First-principles data

Task: estimate the r2SCAN+U result for copper germanate (CuGeO3) (P21/c).
Answer: volume 10 Å³/atom
When CuGeO3 (Pmma) is measured, the volume is 11.95 Å³/atom (diffraction).

Task: estimate the DFT (PBEsol) result for silicon disulfide (SiS2) (P42/nmc).
Answer: volume 21 Å³/atom
When SiS2 (I-42d) is measured, the volume is 21.34 Å³/atom (diffraction).